formula & space group & functional & remark & volume [Å³ per atom] & measured \\
\hline
FeCo4Pd3 & Pm & EAM (force field) & - & 13 & - \\
CaGeO$_3$ perovskite & Pnma & r2SCAN+rVV10 & - & 10 & volume 10.32 Å³/atom (diffraction) \\
Ti4CuSi4 & C2/m & MACE-MPA-0 (machine-learned potential) & - & 14 & - \\
Zr2PtNiGe4 & Pm & MACE-MPA-0 (machine-learned potential) & doubtful: it relaxed to a cell whose proportions differ from the given one's by over 8% & 18 & - \\